Calculated properties

formula & symmetry & system & theory & remark & V/N [Å3/atom] & measured \\
\hline
InGaO$_{3}$ & R3c, no. 161 & - & PET-MAD-S 1.6 (machine-learned potential) & - & 11 & InGaO3 (P63/mmc): volume = 11.42 Å³/atom (diffraction) \\
MoRu$_{3}$ & P3m1, no. 156 & +2% [0001] uniaxial strain & PET-OMAD-S (machine-learned potential) & - & 14 & - \\
InGaAsSb & Pmm2, no. 25 & - & PET-OMAD-S (machine-learned potential) & - & 28 & - \\
CaTiO$_{2}$Se & Pmm2, no. 25 & - & LDA & - & 15 & - \\
Zr2Sn2SSe7 & Cm & -1.5% biaxial strain in the (100) plane & PBE+D3(BJ) & - & 24 & - \\
B2NP & R3m & -1% biaxial strain in the (0001) plane & PBE & - & 9 & - \\
beta-cristobalite silicon dioxide & I$\bar{4}$2d, no. 122 & ε$_{biax}$ = -0.5% in the (001) plane & PW91 & - & 15 & unstrained SiO2 (P3221): volume = 13.03 Å³/atom (diffraction) \\
ScCuMn2S4 & P4/mmm & at 4 GPa & MACE-MPA-0 (machine-learned potential) & - & 15 & - \\
Mg$_{2}$SiGeN$_{4}$ & Pc, no. 7 & ε$_{biax}$ = -0.75% in the (010) plane & PBE+D3 & - & 11 & - \\
dhcp aluminum & - & at a pressure of 6 GPa & rSCAN & - & 15 & Al (Fm-3m) at ambient pressure: volume = 16.60 Å³/atom (diffraction) \\
PtMoSe$_{4}$ & P2/m, no. 10 & - & GFN1-xTB (tight binding) & doubtful: it relaxed to a cell whose proportions differ from the given one's by over 8% & 20 & - \\
TiWO$_{5}$ & I4mm, no. 107 & at a pressure of 20 GPa & r2SCAN+SOC & - & 14 & - \\
TiTaC$_{2}$ & P4/mmm, no. 123 & - & WC & - & 11 & - \\
Al4C2Ge & R3m & at 2 GPa & PBE & - & 14 & - \\
Ca$_{2}$AlTaO$_{6}$ & I4/m, no. 87 & at a pressure of 12 GPa & MACE-MPA-0 (machine-learned potential) & - & 11 & - \\
PdPtCo2O4 & C2/m & +3% biaxial strain in the (100) plane & PBEsol & - & 11 & - \\
MoPt & P$\bar{6}$m2, no. 187 & ε$_{biax}$ = -2% in the (0001) plane & PBEsol & - & 15 & - \\
P$_{2}$O$_{3}$ (diphosphorus trioxide) & Fd$\bar{3}$m, no. 227 & - & rev-vdW-DF2 & - & 17 & P2O3 (P21/m): volume = 16.60 Å³/atom (diffraction) \\
Sc2Ba2CuO6 & I4/mmm & - & PBE & - & 15 & - \\
Bi$_{2}$WO$_{6}$ (BWO) & Cmce, no. 64 & - & MACE-MPA-0 (machine-learned potential) & - & 14 & Bi2WO6 (Pca21): volume = 13.53 Å³/atom (296 K, diffraction) \\
In2GaSb3 & Imm2 & - & optB88-vdW & - & 35 & - \\
K$_{3}$SbS$_{4}$ (potassium thioantimonate) & Cmc2$_{1}$, no. 36 & ε$_{biax}$ = -1% in the (001) plane & MACE-MPA-0 (machine-learned potential) & - & 31 & unstrained K3SbS4 (Cmc21): volume = 29.12 Å³/atom (diffraction) \\
rock-salt TaC & Fm-3m & - & PBE & - & 11 & volume = 11.04 Å³/atom (diffraction) \\
GaYN$_{2}$ & P$\bar{4}$m2, no. 115 & - & PET-OMat-S (machine-learned potential) & - & 15 & - \\
PdAl$_{2}$ & Fm$\bar{3}$m, no. 225 & - & PBEsol & - & 17 & - \\
TiO2(B) & C2/m & -1% uniaxial strain along [010] & PET-OMat-S (machine-learned potential) & - & 12 & unstrained TiO2 (P42/mnm): volume = 10.41 Å³/atom (diffraction) \\
Fe$_{3}$Co$_{2}$Ni & P$\bar{3}$m1, no. 164 & - & r2SCAN & - & 11 & - \\
Ti$_{2}$Si$_{3}$C$_{3}$Sn$_{2}$ & R3m, no. 160 & - & LDA & - & 15 & - \\
Ba$_{7}$CaZr$_{8}$O$_{24}$ & Pm$\bar{3}$m, no. 221 & - & PBE & - & 15 & - \\
Lu$_{2}$PBi & R$\bar{3}$m, no. 166 & - & PBE+D3 & - & 25 & - \\
MgMnF$_{4}$ & Cmmm, no. 65 & +2% [010] uniaxial strain & RPBE & - & 13 & - \\
monoclinic aluminium niobate & C2/m, no. 12 & +1.2% [100] uniaxial strain & MACE-MPA-0 (machine-learned potential) & - & 12 & - \\